Simulation summary

Crystal	Space group	Case	Theory	Remark	Result	lab value
CdSe	Fm-3m	-	MS-B86bl	doubtful: the average over energy may be far from the value at the Fermi level itself, and can even change the other way	average DOS within approximately ±0.2 eV of the Fermi level 0.272 states/eV per atom	-
chalcopyrite CuAlSe2	I-42d	+1.5% biaxial strain in the (100) plane	MS-B86bl	-	volume 22 Å^3/atom	unstrained CuAlSe2 (I-42d): volume = 21.54 Å³/atom (diffraction)